{"formula": "cadmium(II) oxide (CdO)", "sg": "P42/mnm, tetragonal", "experiment": "CdO (monteponite, Fm-3m): formation enthalpy -258.2 kJ/mol", "xc": "DFT (PBEsol)", "formation energy [eV per atom]": -1.00}
{"formula": "In2PSb", "sg": "P3m1, trigonal", "xc": "PET-MAD-S 1.6 (machine-learned potential)", "formation energy [eV per atom]": -0.23}
{"formula": "Al5InAs6", "sg": "Cm", "xc": "MACE-MPA-0+D3(BJ) (machine-learned potential)", "formation energy [eV per atom]": -0.38}
{"formula": "ZrTiN2", "sg": "R-3m, rhombohedral", "xc": "vdW-DF-cx", "remark": "doubtful: it includes the strain energy of another functional's geometry", "formation energy [eV per atom]": -1.95}
{"formula": "AgCu6", "sg": "C2/m, monoclinic", "xc": "r2SCAN meta-GGA", "formation energy [eV per atom]": 0.06}
{"formula": "Pt3Ni5Ge2Si2", "sg": "P3m1, trigonal", "xc": "MACE-MPA-0 (machine-learned potential)", "formation energy [eV per atom]": -0.39}
{"formula": "rutile ruthenium oxide", "experiment": "formation enthalpy -305.1 kJ/mol (298 K, Kubaschewski thermochemical tables)", "xc": "DFT (PBEsol)", "formation energy [eV per atom]": -1.12}
{"formula": "Sr2HfTiO6", "sg": "P4/mmm, tetragonal", "xc": "DFT (PBEsol)", "formation energy [eV per atom]": -3.34}